NiAs-type chromium(II) telluride(112̄0) surface (P6₃/mmc), 6.1 Å slab / LDA / computed VBM–CBM gap: 0.00 eV; vs measured: bulk CrTe (B8_1 (NiAs type), P63/mmc): band gap 0 eV (metallic, no gap)
Li₃Al₂, slab cut parallel to the (101̄1) plane, t_film ≈ 11 Å, surface ∥ parent {411}_cubic, outermost Li → Cd / PBEsol / computed VBM–CBM gap: 0.00 eV
ilmenite magnesium metastannate / HSE06@PBE / computed VBM–CBM gap: 4.39 eV; vs measured: MgSnO3 (phase not stated): optical gap 3.38 eV (film, direct allowed, spray-deposited from 1:1 Mg:Sn solution, annealed at 500 C, Tauc plot)
In₅GaN₆ (P31m) / r2SCAN+D3(BJ) / computed VBM–CBM gap: 0.29 eV
MoSeTe (R3m), 2D form, 1 monolayer / HSE06@PBE / computed VBM–CBM gap: 1.83 eV
ordered In₀.₅Ga₀.₅N(1 0 0) surface (Pmn2₁), 8.5 Å slab / PBE / computed VBM–CBM gap: 0.72 eV; vs measured: In0.5Ga0.5N (alloy, wurtzite, P63mc): band gap 1.75 eV (film, 295 K, optical absorption)
TiNbGeSi₃(1 0 0) surface (C2), 8.4 Å slab / r²SCAN / computed VBM–CBM gap: 0.00 eV
GaPN₂O (Cm) / PBE0@PBE / computed VBM–CBM gap: 6.37 eV
In4As2PSb (I-4) / PBE+D3(BJ) / computed VBM–CBM gap: 0.00 eV
Zr₂Ga (I4/mcm) / PBEsol / computed VBM–CBM gap: 0.00 eV; vs measured: band gap 0 eV (C16, a metal, no gap)
TaRu2Al (P4/mmm), (110) surface, 8.7 Å film / r²SCAN / computed VBM–CBM gap: 0.00 eV
ordered NaBr₀.₅Cl₀.₅ (P4/mmm) / LAK / computed VBM–CBM gap: 5.67 eV